Computed values

(10-10) IrCuAl2 surface [P63mc], film 3.6 angstroms in thickness by revPBE → electronic density of states near the Fermi level (within about 0.2 eV) 0.497 states/eV per atom
indium monoselenide, free-standing 2D crystal by r2SCAN+D4 → ionization energy 6.23 eV
Sc2PtZn, (110)-oriented film, around 9 angstroms thick, outermost scandium swapped out for lutetium by GGA-PBE → electronic density of states near the Fermi level (within about 0.2 eV) 0.628 states/eV per atom
halite (table salt), (1 1 0) facet, film 18.1 angstroms in thickness by GGA-PBE → electron affinity χ 1.94 eV [experiment: NaCl (rock salt, Fm-3m): electron affinity 0.5 eV (single crystal, from lowering of Na work function at Na colloids in NaCl, photoconductivity versus photoemission threshold)]
(1 1 0) rock-salt yttrium mononitride surface, film 3.5 angstroms in thickness by LDA → calculated Eg (direct) 0.898 eV [experiment: bulk YN (Fm-3m): smallest direct gap 1.45 eV (powder, optical absorption edge)]
(0 0 1) SnPb2S3 surface [Immm], film 12.4 angstroms in thickness by GGA-PBEsol → average nearest-neighbour interatomic distance 2.723 Å, geometric slab thickness excluding atomic radii 10.44 Å, shortest interatomic distance d_min 2.676 Å
Zn4Hg4S4Te3Se [P3m1] by GGA-PBE → heat of formation -0.35 eV per atom
(1 1 0) zinc-blende aluminum nitride surface, film 6.2 angstroms in thickness by PBE+D3(BJ) (remark: doubtful: it includes the strain energy of another functional's geometry) → surface formation energy 2.59 J/m²